Calculated properties

formula; symmetry; system; expt.; method; remark; result
NiCo₃GeSi₃; Pm; fixed Pt₃NiGeSi₃ cell; -; DFT (LDA); -; average DOS within approximately ±0.2 eV of the Fermi level 0.607 states/eV per atom
Sn₂NiAu; P3̄m1; -; -; revTPSS; -; "average DOS within approximately ±0.2 eV of the Fermi level 0.454 states/eV per atom; average Fermi velocity 7.409 10⁵ m/s"
ReMoS₃Se; P3m1; -; -; r²SCAN+rVV10; -; "average DOS within approximately ±0.2 eV of the Fermi level 0.366 states/eV per atom; spin polarization near the Fermi level 61.63 %; largest local magnetic moment (spin contribution) 0.754 Bohr magnetons"
SbBN₂; P6̄m2; -; -; DFT (LDA); -; average DOS within approximately ±0.2 eV of the Fermi level 0.413 states/eV per atom
CuSbTe₂; R3̄m; -; -; MS2; -; "average DOS within approximately ±0.2 eV of the Fermi level 0.332 states/eV per atom; average Fermi velocity 8.526 10⁵ m/s"
Pd₅Co₂Fe₃; C2/m; -; -; DFT (LDA); -; "average DOS within approximately ±0.2 eV of the Fermi level 1.002 states/eV per atom; spin polarization near the Fermi level -71.67 %; largest local magnetic moment (spin contribution) 2.952 Bohr magnetons"
PbTi₃; P6₃/mmc; -; -; DFT (PBEsol); -; average DOS within approximately ±0.2 eV of the Fermi level 1.115 states/eV per atom
A15 Nb3Pt; Pm-3n; -; -; DFT (PBE); -; average DOS within approximately ±0.2 eV of the Fermi level 1.247 states/eV per atom
bcc Ta; -; -; -; SCAN; -; "average DOS within approximately ±0.2 eV of the Fermi level 1.292 states/eV per atom; average Fermi velocity 6.287 10⁵ m/s"
cubic V₃Si; -; P = 8 GPa; -; DFT (LDA); -; average DOS within approximately ±0.2 eV of the Fermi level 1.485 states/eV per atom
Ni₃CoSi₄; R3; +2% (0001) biaxial strain; -; DFT (r2SCAN); -; average DOS within approximately ±0.2 eV of the Fermi level 0.274 states/eV per atom
ZrHf3Si2Ge2; Pm; -; -; revPBE; -; average DOS within approximately ±0.2 eV of the Fermi level 0.295 states/eV per atom
Ta₂NbHf₂C₅; Imm2; sheared by +2.25% between the [100] and [001] axes; -; DFT (r2SCAN); doubtful: the k-mesh, or the interpolation on it, may be too coarse; average DOS within approximately ±0.2 eV of the Fermi level 0.285 states/eV per atom
AuPdCoFe₃; Amm2; -; -; DFT (r2SCAN); -; "average DOS within approximately ±0.2 eV of the Fermi level 0.584 states/eV per atom; spin polarization near the Fermi level -56.22 %; largest local magnetic moment (spin contribution) 3.108 Bohr magnetons"
TiNbN₂; P4/mmm; -; -; DFT (PBE); -; "average DOS within approximately ±0.2 eV of the Fermi level 0.455 states/eV per atom; average Fermi velocity 8.045 10⁵ m/s"
Sn₂Cu₃Ag₃; Pmm2; -; -; DFT (LDA); -; average DOS within approximately ±0.2 eV of the Fermi level 0.261 states/eV per atom
LaH₂; Fm3̄m; fixed LuH₂ cell; -; rev-vdW-DF2; -; "average DOS within approximately ±0.2 eV of the Fermi level 0.213 states/eV per atom; average Fermi velocity 7.283 10⁵ m/s"
beta-tin Si; I4₁/amd; -; -; DFT (PBEsol); -; "average DOS within approximately ±0.2 eV of the Fermi level 0.362 states/eV per atom; average Fermi velocity 12.61 10⁵ m/s"
PtFe; Pm-3m; -; PtFe (P4/mmm): ordered moment = 2.8 μB (for Fe); DFT (LDA); not the ground state; "average DOS within approximately ±0.2 eV of the Fermi level 1.472 states/eV per atom; average Fermi velocity 2.999 10⁵ m/s; spin polarization near the Fermi level -82.27 %; largest local magnetic moment (spin contribution) 2.891 Bohr magnetons"
ScCl; R3̄m; -; -; PBE+D2; -; "average DOS within approximately ±0.2 eV of the Fermi level 1.739 states/eV per atom; average Fermi velocity 0.930 10⁵ m/s"
Al₂Ga₃N₂As₃; R3m; -2.25% uniaxial strain parallel to [0001]; -; DFT (r2SCAN); -; average DOS within approximately ±0.2 eV of the Fermi level 0.069 states/eV per atom
VBiTe₄; P2/m; -3.6% (001) biaxial strain; -; DFT (PBE); -; "average DOS within approximately ±0.2 eV of the Fermi level 0.523 states/eV per atom; spin polarization near the Fermi level 31.82 %; largest local magnetic moment (spin contribution) 1.065 Bohr magnetons"
FePd; Pm3̄m; fixed CoFe cell; unstrained FePd (CuAu (L1_0) type, ordered, P4/mmm): ordered moment = 2.9 μB (for Fe, extrapolated to 0 K, neutron diffraction and magnetization); DFT (PBEsol); -; "average DOS within approximately ±0.2 eV of the Fermi level 1.317 states/eV per atom; average Fermi velocity 3.138 10⁵ m/s; spin polarization near the Fermi level -74.63 %; largest local magnetic moment (spin contribution) 2.693 Bohr magnetons"
InHgPt; P3m1; -2.4% (0001) biaxial strain; -; DFT (r2SCAN); -; "average DOS within approximately ±0.2 eV of the Fermi level 0.377 states/eV per atom; average of the two in-plane principal stresses (tension taken as positive) -2.733 GPa"